CsSnI2Br perovskite in P4/mmm, Pmmm order; r2SCAN meta-GGA; c-axis lattice parameter: 6.241 angstrom; crystal density: 4.295 g cm⁻³; average nearest-neighbor distance: 3.263 angstrom
orthorhombic ordered Si3.5Ge0.5C3 in Imm2, #44, under uniaxial strain of +1.6% in the [001] direction; DFT (PBE); volume per atom: 12 Å^3/atom
tetragonal NiMo in P4/mmm, #123; DFT (PBEsol) (remark: without LO-TO splitting); top zone-centre optical mode: 248 cm-1
tetragonal ScCu2PS2 in I4/mmm, #139, -3% [100] uniaxial strain, lateral dimensions fixed; optB86b-vdW; mean density of states in a window of roughly ±0.2 eV centred on E_F: 0.701 states/eV per atom
monoclinic Pt2PdTiSi4 in Pm, #6; PET-OMat-S (machine-learned potential); volume per atom: 15 Å^3/atom
cubic yttrium oxide, -1% isotropic strain within the (001) plane; DFT (PBEsol); strain energy: 2.120 meV atom⁻¹; mean biaxial stress (tension positive): -2.225 GPa
tetragonal ordered Zr0.5Ti0.5N in P4/mmm, #123; LAK; mean density of states in a window of roughly ±0.2 eV centred on E_F: 0.395 states/eV per atom; ⟨v_F⟩: 7.648 10⁵ m/s
orthorhombic ordered SnS0.5Se0.5 in Amm2, #38; revPBE (remark: doubtful: it includes the strain energy of another functional's geometry); ΔH_f: -0.4 eV atom⁻¹
tetragonal Pb2HfSnO6 in P4mm, #99; r2SCAN meta-GGA; volume per atom: 14 Å^3/atom
rhombohedral ordered InTe0.5Se0.5 in R3m, #160; PET-OMAD-S+D3(BJ) (machine-learned potential); shear modulus (VRH average): 15.38 GPa; isotropic Young's modulus in the Voigt–Reuss–Hill (VRH) scheme: 40.00 GPa; elastic stiffness c11: 59.99 GPa; elastic stiffness c12: 23.34 GPa; elastic stiffness c13: 20.56 GPa; elastic stiffness c33: 52.46 GPa
orthorhombic manganese sulfide in Cmc21, #36, same cell size and shape as MnSe; r2SCAN meta-GGA; largest on-site spin moment: 4.371 μ_B [lab value: unstrained MnS (α, Fm-3m): ordered moment 5 μB (for Mn, low temperature, neutron diffraction)]
orthorhombic HfW3Si4 in Pmm2, #25; PET-OMAD-S (machine-learned potential); lowest zone-centre optic mode frequency (negative when imaginary): 52.36 cm-1
BaSrTi2O6 in R3m, +1% biaxial strain in the (0001) plane; r2SCANh; computed direct band gap: 3.404 eV [lab value: BaSrTi2O6 (alloy, Pm-3m): smallest direct gap 3.96 eV (film, optical transmittance)]
hexagonal TaWCo6 in P-6m2, #187; PET-OMat-S (machine-learned potential); ΔH_f: -0.2 eV atom⁻¹
HfNb2N3 in P4/mmm; AM05; computed energy gap: 0.0 eV
orthorhombic HfTaSi2 in Pmmm, #47; SCAN; mean density of states in a window of roughly ±0.2 eV centred on E_F: 0.456 states/eV per atom; ⟨v_F⟩: 6.448 10⁵ m/s
rhombohedral PbBi2ZrO6 in R3, #146, R3 configuration, 40% heteroatomic pairs; DFT-LDA; volume per atom: 15 Å^3/atom
wurtzite InAs in P63mc; r2SCAN+D3(BJ); volume per atom: 28 Å^3/atom [lab value: InAs (F-43m): volume 27.79 Å³/atom (diffraction)]
tetragonal CoNi3Si8 in I4/mmm, #139; DFT-LDA; volume per atom: 13 Å^3/atom
cubic KLaNbRuO6 in F-43m, #216; vdW-DF-cx (remark: doubtful); net magnetic moment μ: 0.0 μB per atom
LaRu3Pb2 in P6/mmm; DFT (PBEsol); lattice parameter a: 5.803 angstrom; c-axis lattice parameter: 4.224 angstrom; crystal density: 11.54 g cm⁻³; average nearest-neighbor distance: 2.805 angstrom; shortest Ru–neighbor distance in the first coordination shell: 2.696 angstrom; maximum distance from Ru to its first-shell neighbors: 2.901 angstrom
orthorhombic CdBiO2Cl in Cmcm, #63; DFT (PBE); computed direct band gap: 1.628 eV
orthorhombic MnFePd3Ni3 in Pmmm, #47, at 4.5 GPa; WC; computed energy gap: 0.0 eV
monoclinic Ge2Sb2S2Te3 in Cm, #8; GLLB-SC; reciprocal of the direction-averaged inverse hole effective mass: 0.195 m_0
monoclinic CoPt2RuSi4 in Pm, #6; DFT-LDA; mean density of states in a window of roughly ±0.2 eV centred on E_F: 0.295 states/eV per atom; largest on-site spin moment: 0.002 μ_B
rhombohedral PbHgS2 in R-3m, #166; r2SCAN meta-GGA; electron effective mass m*: 0.19 m_0
HfZrO4 in Pc; DFT (PBE); electron effective mass m*: 1.95 m_0
B2 ruthenium aluminide in Pm-3m, #221, +1.2% isotropic strain within the (001) plane; r2SCAN meta-GGA; lowest zone-centre optic mode frequency (negative when imaginary): 313.8 cm-1
rhombohedral ordered Sn0.125Si0.875C in R3m, #160, +2% isotropic strain within the (0001) plane; GFN1-xTB (tight binding); electron effective mass m*: 0.79 m_0
Ge4P2BrCl, sheet, +1.5% uniaxial strain in its plane, at right angles to a shortest lattice vector; r2SCAN meta-GGA (remark: doubtful); CBM depth below vacuum: 4.2 eV
RuSe2 in P-3m1; LDA (VWN) (remark: doubtful: it includes the strain energy of another functional's geometry); energy relative to the pyrite phase: 331.9 meV atom⁻¹
monoclinic molybdenum sulfide selenide in C2/m, #12, +1% isotropic strain within the (100) plane; PBE+D3(BJ); reciprocal of the direction-averaged inverse hole effective mass: 0.775 m_0; strain energy: 2.618 meV atom⁻¹; mean biaxial stress (tension positive): 2.394 GPa